DFT results

Calculations on VTaP2 (100) (space group Imm2, no. 44) (9.7 Å thick layer) with DFT-PBE yield a surface energy γ of 2.65 J m⁻².
With PBE+D3(BJ), we obtain for a sheet of InGaS2 (space group P-3m1) (2 layers) an average nearest-neighbor distance ⟨d_NN⟩ of 2.446 Å, a z_max − z_min of the atomic positions of 12.90 Å and an average layer spacing d_avg of 7.952 Å.
Calculations on Fe incorporated on the Ni sublattice (Fe_Ni) in ZnCuNiTi (space group P4mm, no. 99) (25% Fe substitution) with MS2 yield a DOS within ~0.4 eV of E_F of 0.713 states/eV per atom.
With DFT-PBE, we obtain for WC-type ZrS (space group P-6m2) an average volume per atom of 17.8 A^3/atom. As measured, ZrS (P4/nmm) has a volume of 19.88 Å³/atom (diffraction).
Calculations on TiGeSi (001) (space group C2/c, no. 15) (8.7 Å thick layer) with DFT-PBEsol (remark: doubtful: it includes the strain energy of another functional's geometry) yield a surface energy γ of 1.95 J m⁻².
With RPBE, we obtain for Co3Hf3Ge2Si (space group P-6, no. 174) (remark: doubtful: it includes the strain energy of another functional's geometry) an enthalpy of formation of -0.62 eV atom⁻¹.
With PBEsol+D3(BJ), we obtain for Ga3In2AlAs6 (10-10) (space group P31m, no. 157) (6.1 Å thick layer) (remark: doubtful: it includes the strain energy of another functional's geometry) a surface energy γ of 0.84 J m⁻².
Calculations on the (11-20) surface of CdZnSSe (space group P3m1) (6.2 Å film) with DFT-PBE yield an IP of 5.98 eV.
Calculations on SnSi7C6Ge2 (space group Pm) with DFT-PBEsol yield an enthalpy of formation of 0.18 eV atom⁻¹.
With DFT-r2SCAN, we obtain for Mg2GeSiN4 (space group Pc) a theoretical energy gap of 4.05 eV.
With DFT-PBE, we obtain for the (111) surface of L12 Ag3Mg (space group Pm-3m) (9.6 Å film) an average nearest-neighbor distance ⟨d_NN⟩ of 2.908 Å, a z_max − z_min of the slab's atomic positions of 7.253 Å and a minimum interatomic distance of 2.891 Å.
With PBE0@PBE, we obtain for a sheet of GaSBr (space group Pmmn) (2 layers) an IP of 7.35 eV.
Calculations on MoTaC2 (11-20) (space group P-6m2, no. 187) (4.4 Å thick layer) with DFT-r2SCAN yield a surface energy γ of 3.17 J m⁻².
Calculations on a neutral H interstitial in W3Ag (space group Pm-3m) (32-atom cell) with DFT (LDA) yield a DOS within ~0.4 eV of E_F of 0.544 states/eV per atom.
With DFT-PBEsol, we obtain for F substituting for O (site 3 of 5) in TiO2 (space group C2) (1 in 16) a substitutional energy of 0.83 eV.
Calculations on 1T-PdSe2 (space group P-3m1) with DFT-PBEsol yield an average volume per atom of 19.2 A^3/atom. Experiment gives PdSe2 (Pbca) a volume of 21.20 Å³/atom (diffraction).